First-principles data

GGA-PBEsol predicts that Ba3As2P4N8O6 [P-1] (+2.4% uniaxial strain along [001], other dimensions held) has a total (electronic + ionic) dielectric constant of 13.8.
GGA-PBEsol gives La3TaO7 [C2221] a total (electronic + ionic) dielectric constant of 44.8.
r²SCAN gives CdSc2S4 [P-42m] a total (electronic + ionic) dielectric constant of 8.7.
GGA-PBEsol gives Na2AgCl3 [Immm] a total (electronic + ionic) dielectric constant of 8.1.
GGA-PBEsol gives Be2Cd3STe4 [Imm2] (at 2 GPa) (remark: doubtful) a total (electronic + ionic) dielectric constant of 11.0.
GGA-PBEsol gives HgHfF6 [R-3] a total (electronic + ionic) dielectric constant of 7.6.
r²SCAN predicts that Ba2ZrPbO6 [Fm-3m] (+1% uniaxial strain along [111]) has a total (electronic + ionic) dielectric constant of 38.4.
r²SCAN predicts that NaAg3Sr2S4 [Cm] has a total (electronic + ionic) dielectric constant of 12.5.
GGA-PBEsol gives BaMgSF2 [P4mm] a total (electronic + ionic) dielectric constant of 9.9.
r²SCAN gives LaLuY2O6 [Pm] a total (electronic + ionic) dielectric constant of 20.2.
r²SCAN predicts that K2HfF4BrCl [Cm] has a total (electronic + ionic) dielectric constant of 6.8.
r2SCAN+D3(BJ) predicts that NaLi2BrI2 [I4/mmm] has a total (electronic + ionic) dielectric constant of 17.5.
r²SCAN predicts that rutile GeO2 [P42/mnm] (-1% uniaxial strain along [110]) has a total (electronic + ionic) dielectric constant of 12.6. When unstrained GeO2 (P42/mnm) is measured, the static permittivity is 14.5 (single crystal, in the basal plane, infrared reflectance).
r²SCAN predicts that Rb6OTe2 [Fm-3m] has a total (electronic + ionic) dielectric constant of 8.7.
GGA-PBEsol gives hexagonal La2O3 [P-3m1] (+3% uniaxial strain along [11-20], other dimensions held) a total (electronic + ionic) dielectric constant of 32.0. Measurements on unstrained La2O3 (hexagonal, P-3m1) find a static permittivity of 30.
GGA-PBEsol predicts that Mg2AgAlS4 [I-42m] has a total (electronic + ionic) dielectric constant of 7.4.
r²SCAN gives chalcopyrite ZnSiAs2 a total (electronic + ionic) dielectric constant of 12.6.
r2SCAN+D3(BJ) predicts that ordered Cs0.5K0.5AgO2 [C2] (-3% biaxial strain in the (001) plane, other dimensions held) has a total (electronic + ionic) dielectric constant of 6.4.
GGA-PBEsol gives La3LuO6 [P3m1] (+3.6% uniaxial strain along [0001], other dimensions held) a total (electronic + ionic) dielectric constant of 28.9.
r2SCAN+D3(BJ) gives Rb2TeO2F4 [I4/m] a total (electronic + ionic) dielectric constant of 4.8.
GGA-PBEsol predicts that RbK3Zn2As2H2 [Pm] (-2.4% uniaxial strain along [001]) has a total (electronic + ionic) dielectric constant of 10.3.
r2SCAN+D3(BJ)-ATM predicts that TlInTi2O7 [C2] has a total (electronic + ionic) dielectric constant of 15.5.
GGA-PBEsol predicts that SrBe2P2 [P-3m1] (remark: doubtful) has a total (electronic + ionic) dielectric constant of 16.0.
LDA predicts that sphalerite ZnTe (remark: doubtful) has a total (electronic + ionic) dielectric constant of 11.3. Experimentally, ZnTe (F-43m) has a static permittivity of 10.1 (300 K).
r2SCAN+D3(BJ)-ATM gives BaMgO2 [P3121] a total (electronic + ionic) dielectric constant of 11.9.
GGA-PBEsol predicts that ordered MgAu2Se1.5S2.5 [P1] (remark: doubtful) has a total (electronic + ionic) dielectric constant of 22.5.
GGA-PBEsol gives Ca2NBr [R3m] a total (electronic + ionic) dielectric constant of 13.3.
GGA-PBEsol predicts that AgAlTe2 [R-3m] (remark: doubtful) has a total (electronic + ionic) dielectric constant of 13.0.
GGA-PBEsol predicts that scheelite-type ScVO4 (-0.75% biaxial strain in the (001) plane) has a total (electronic + ionic) dielectric constant of 22.3.
GGA-PBEsol predicts that RbGaO2 [I-42d] has a total (electronic + ionic) dielectric constant of 9.4.
GGA-PBEsol gives Ba6STeSe4 [C2/m] a total (electronic + ionic) dielectric constant of 14.4.
r²SCAN predicts that PNSe [I212121] has a total (electronic + ionic) dielectric constant of 8.9.